Calculated properties

HSE06@PBE run on magnesium zinc oxide MgZn2O3 (space group P3m1), +1.5% (0001) biaxial strain finished: calculated smallest direct gap = 2.955 eV [lab value: MgZn2O3 (alloy, P63mc): band gap 3.99 eV (film, optical transmission)]
HSE06@PBE run on tungsten molybdenum sulfide WMoS4, atomically thin sheet, uniaxial strain ε_yy = +1.5%, y in-plane and ⊥ shortest lattice vector finished: calculated smallest direct gap = 2.338 eV
PBE run on BO3Y (space group Pm-3m) finished: calculated smallest direct gap = 3.296 eV
RPBE run on Ba3Cl5I, atomically thin sheet finished: calculated smallest direct gap = 5.435 eV